Simulation summary

AuBiSn2O6 (Pmm2, orthorhombic) / MACE-MPA-0 (machine-learned potential) (remark: without LO-TO splitting) / maximum zone-center phonon frequency (no LO-TO splitting): 675 cm⁻¹
SrCaZr2O6 (Imm2, orthorhombic), external pressure of 20 GPa / LDA (remark: without LO-TO splitting) / maximum zone-center phonon frequency (no LO-TO splitting): 893 cm⁻¹
B1 yttrium monoarsenide / PBE (remark: without LO-TO splitting) / maximum zone-center phonon frequency (no LO-TO splitting): 177 cm⁻¹
Sb2Te3 (R-3m) / MACE-MPA-0+D3(BJ) (machine-learned potential) (remark: without LO-TO splitting) / maximum zone-center phonon frequency (no LO-TO splitting): 174 cm⁻¹ [expt.: highest zone-centre phonon 165 cm⁻¹ (rhombohedral, Raman spectroscopy)]
ordered Sc0.5In0.5N (R-3m, rhombohedral) / PBE (remark: without LO-TO splitting) / maximum zone-center phonon frequency (no LO-TO splitting): 564 cm⁻¹
Cd2Zn2STe3 (Cm, monoclinic) / PET-OMAD-S (machine-learned potential) (remark: without LO-TO splitting) / maximum zone-center phonon frequency (no LO-TO splitting): 264 cm⁻¹
CuAu-ordered Ga0.5Al0.5As, (001) biaxial strain, ε = +1% / LDA (remark: without LO-TO splitting) / maximum zone-center phonon frequency (no LO-TO splitting): 370 cm⁻¹
In6P5Sb (Cm, monoclinic) / PET-OMAD-S (machine-learned potential) (remark: without LO-TO splitting) / maximum zone-center phonon frequency (no LO-TO splitting): 322 cm⁻¹